Co<sub>2</sub>Ni<sub>3</sub>Si<sub>10</sub> (I4/mmm), -4.5% biaxial strain parallel to (001), zero out-of-plane strain / PET-OMat-S (machine-learned potential) / energy relative to the unstrained cell 64.36 meV/atom / mean in-plane stress, positive in tension -19.60 GPa
1T-FeCl2 (P-3m1) / PW91 (remark: doubtful: it includes the strain energy of another functional's geometry) / formation energy -0.87 eV per atom; vs lab value: FeCl2 (lawrencite, R-3m): formation enthalpy -341.7 kJ/mol (298.15 K)
ZrS3 (P21/m), +2% biaxial strain in the (001) plane / HSE06@PBE / theoretical smallest direct gap 2.269 eV; vs lab value: unstrained ZrS3 (ZrSe3 type, P21/m): smallest direct gap 2.57 eV (single crystal, E perpendicular to b, optical absorption)
GaBN2 (R3m) / LDA / transverse speed of sound in a polycrystal 5.153 km/s / elastic Debye temperature 838.0 K
NbCu (P6<sub>3</sub>/mmc) / GGA-PBE / mean Fermi velocity 2.851 10⁵ m/s
ordered Hf<sub>0.25</sub>Zr<sub>0.75</sub>O<sub>2</sub> (Pmm2), +3% biaxial strain parallel to (010), zero out-of-plane strain / HSE06@PBE / theoretical smallest direct gap 6.118 eV
Rb2CsScF6 (I4/m), ε_biax = +1.2% in the (110) plane / LAK (remark: doubtful) / hole mass (harmonic mean over directions) 3.473 m_e
LaScO3 (P3m1), on the lattice of LaYO3 / GW (G0W0 from PBE) / theoretical band gap 5.12 eV; vs lab value: unstrained LaScO3 (Pnma): band gap 6.0 eV (onset of optical conductivity)